Within DFT-LDA, the (11-20) facet of hexagonal InN (3.5 Å film) is found to have an E_vac − E_VBM of 5.76 eV.

Within GGA-PBEsol, a neutral vacancy on the Se sublattice (VSe) in a sheet of ordered GaSe0.5S0.5 (32-atom cell) is found to have an E_vac − E_VBM of 5.65 eV.

Within GGA-PBE, the (100) facet of SnGeSi (C2/m, #12) (12.4 Å film, hydrogen-capped) is found to have an E_vac − E_VBM of 4.46 eV.

Within RPBE, the (11-20) facet of GaAlB2N4 (P3m1, #156) (7.2 Å film) is found to have an E_vac − E_VBM of 4.92 eV.

Within PBE0@PBE, a 2D sheet of monoclinic InSe (4 layers) is found to have an E_vac − E_VBM of 6.14 eV.

The (010) surface of Ga3As2Sb (Imm2) (18.5 Å film) was studied in PW91, where its E_vac − E_VBM equals 4.58 eV.

In the lab, the (110) surface of InP (F-43m) shows an ionisation energy of 5.69 eV (zincblende, (110) face, 300 K, photoemission). Within revTPSS, the (110) facet of zinc-blende InP (F-43m, #216) (6.3 Å film) is found to have an E_vac − E_VBM of 5.21 eV.

The (010) facet of scotlandite (PbSO3) (8.1 Å film) was studied in PBE+rVV10L, where its E_vac − E_VBM equals 5.99 eV.

A sheet of SnGeSe2 (Pmc21) (1 layer) was studied in rev-vdW-DF2 (remark: doubtful), where its E_vac − E_VBM equals 4.89 eV.

A 2D sheet of InSb3Se3Te3 was studied in HSEsol (remark: doubtful), where its E_vac − E_VBM equals 5.64 eV.

A sheet of BiSc3SeTe5 (Cm) (2 layers) was studied in DFT-LDA (remark: doubtful), where its E_vac − E_VBM equals 4.71 eV.

In the lab, MgO (Fm-3m) shows an ionisation energy of 6.7 eV (MIES). Within PW91, the (001) facet of rock-salt MgO (10.5 Å film) is found to have an E_vac − E_VBM of 5.22 eV.

The (110) facet of HfSnS4 (hafnium tin sulfide) (Imma, #74) (5.1 Å film) was studied in optB88-vdW, where its E_vac − E_VBM equals 6.17 eV.

The (11-20) facet of ordered In0.5Al0.5Sb (P3m1, #156) (4.5 Å film) was studied in GGA-PBEsol, where its E_vac − E_VBM equals 5.20 eV.

Within GGA-PBEsol, the (11-20) facet of 2H-CuAlO2 (P63/mmc, #194) (4.3 Å film) is found to have an E_vac − E_VBM of 4.60 eV.

Experiment gives GeSe (orthorhombic (GeS-type, Pnma)) an ionisation energy of 5.47 eV (photoemission). A 2D sheet of α-GeSe (Pnma, #62) (3 layers) was studied in rSCAN, where its E_vac − E_VBM equals 4.77 eV.

Within r²SCAN, the (100) facet of YScN2 (yttrium scandium nitride) (P4/nmm, #129) (6.7 Å film) is found to have an E_vac − E_VBM of 3.18 eV.

Within r²SCAN, the (010) facet of GeSc2SeTe3 (Imm2, #44) (14.5 Å film) is found to have an E_vac − E_VBM of 4.63 eV.

The (100) facet of InAlO3 (indium aluminum oxide) (C2/m, #12) (18.9 Å film) was studied in GGA-PBEsol, where its E_vac − E_VBM equals 6.68 eV.

The (010) facet of Ti2SiTe6 (C2/m, #12) (3.6 Å film) was studied in GGA-PBE, where its E_vac − E_VBM equals 5.21 eV.

The (11-20) facet of ordered Mg0.5Zn0.5O (R3m, #160) (8.1 Å film) was studied in PBE0@PBE, where its E_vac − E_VBM equals 7.40 eV.

Measurements on the (110) surface of GaP (F-43m) find an ionisation energy of 5.95 eV ((110) face). Within MS2, the (110) facet of 3C-GaP (17.3 Å film) is found to have an E_vac − E_VBM of 5.57 eV.

Within PBE+D3, a (10-10)-oriented film of Mg2ZnO3 (magnesium zinc oxide) (about 10 Å thick ({211} on the underlying cubic axes), with Ca for the outermost Mg) is found to have an E_vac − E_VBM of 2.89 eV.

Within GGA-PBEsol, the (11-20) facet of LiNbO3-type MgSiO3 (4.8 Å film) is found to have an E_vac − E_VBM of 6.29 eV.

A neutral Te vacancy (6-fold site) in a sheet of Sc2SeTe2 (35-atom cell) was studied in GGA-PBEsol (remark: doubtful), where its E_vac − E_VBM equals 5.08 eV.

The (010) facet of Ba2CuO3 (barium copper oxide) (Immm, #71) (8.2 Å film) was studied in PBE+D3(BJ), where its E_vac − E_VBM equals 3.05 eV.

I substituting for Br in a sheet of AuBr (1 in 18) was studied in HSE (remark: doubtful), where its E_vac − E_VBM equals 5.93 eV.

The (010) facet of In3AlGaN2As3 (Cm, #8) (3.9 Å film) was studied in HSE03, where its E_vac − E_VBM equals 5.81 eV.

Within SCAN, the (010) facet of InGa2As3 (indium gallium arsenide) (Imm2, #44) (18.7 Å film) is found to have an E_vac − E_VBM of 5.04 eV.

Within DFT-LDA, a 2D sheet of Sb3GaSe4Te2 (remark: doubtful) is found to have an E_vac − E_VBM of 5.02 eV.

The (11-20) facet of CaGaGeH (P3m1, #156) (6.2 Å film) was studied in r²SCAN, where its E_vac − E_VBM equals 4.21 eV.

A 2D sheet of GeSb2Se4 (R3m, #160) (1 layer) was studied in r²SCAN (remark: doubtful), where its E_vac − E_VBM equals 4.95 eV.